DFT results

crystal; case; method; remark; density of states within about 0.4 eV of the Fermi energy [states/eV per atom]; DOS spin polarization near EF [%]; largest single-site spin moment (m_max) [μB]; measured
hexagonal Laves phase TiFe2; -1.6% biaxial strain in the (0001) plane; r2SCAN; doubtful; 0.755; -9.25; 1.975; TiFe2 (P63/mmc): ordered moment = 1.4 μB (for Fe, the largest, on the 6h site, at 4 K)